[DFT-PBEsol] Ag2AuPt (R-3m): volume per atom = 16 Å³/atom
[PET-MAD-S 1.6 (machine-learned potential)] ScZr3In3 (P63/m): volume per atom = 23 Å³/atom
[DFT-PBEsol] AgLaF4 (P4/mmm): volume per atom = 16 Å³/atom
[r2SCAN+D3(BJ)] Ta2PtTe6 (P-1): volume per atom = 27 Å³/atom
[DFT-HSE06] Ni2ZrSi2 (Fmmm): volume per atom = 14 Å³/atom; vs experiment: Ni2ZrSi2 (I4/mmm): volume = 13.61 Å³/atom (diffraction)
[PET-OMat-S (machine-learned potential)] AlNiRuNb (F-43m): volume per atom = 14 Å³/atom
[MACE-MPA-0 (machine-learned potential)] Li2BeGe (F-43m): volume per atom = 12 Å³/atom
[DFT-PBEsol] MnFeB2 (I41md): volume per atom = 8 Å³/atom
[DFT-PBEsol] HgAg2GeSeTe3 (Cm): volume per atom = 30 Å³/atom
[PET-OMat-S (machine-learned potential)] Ir2SrAs2 (I4/mmm): volume per atom = 21 Å³/atom
[DFT-r2SCAN] Al2In3P3As2 (Imm2): volume per atom = 24 Å³/atom
[DFT-r2SCAN] Ca2IrZn6 (P-3m1): volume per atom = 18 Å³/atom
[HSE12s+SOC] La2Al4Sn3Si (Amm2): volume per atom = 24 Å³/atom
[r2SCAN+rVV10] Ga2InHg3Te3I3 (P31m): volume per atom = 34 Å³/atom
[DFT-PBEsol] Zn4STeSe2 (Pm): volume per atom = 23 Å³/atom
[DFT-r2SCAN] Al12Co2Ni (C2/m): volume per atom = 15 Å³/atom